{"compound": "cubic CrIr3", "space_group": "Pm-3m", "method": "revPBE", "density of electronic states g(E) within roughly 0.2 eV on either side of the Fermi level [states/eV per atom]": 0.727, "average Fermi velocity [10⁵ m/s]": 5.482, "spin polarisation of the electronic states near the Fermi level [%]": 41.99, "maximum local spin moment [μB]": 1.784}
{"compound": "orthorhombic Ta2O5", "space_group": "Cmmm", "system": "input structure: Cmmm, No. 65", "experiment": "Ta2O5 (Amm2): band gap = 4.0 eV (powder, diffuse reflectance)", "method": "r²SCAN", "calculated smallest valence-to-conduction band gap at the same k-point [eV]": 2.926}